Benchmark for NaCoZr2F11 (C2/m)

Volume
- calculated, DFT (PBE): 14.69 Å³/atom
- calculated, PET-OMat-S (machine-learned potential): 14.75 Å³/atom
- calculated, r2SCAN+U: 14.26 Å³/atom
- calculated, PBE+U: 14.74 Å³/atom
- calculated, DFT (PBEsol): 14.15 Å³/atom
- experiment: 13.98 Å³/atom (293 K, diffraction)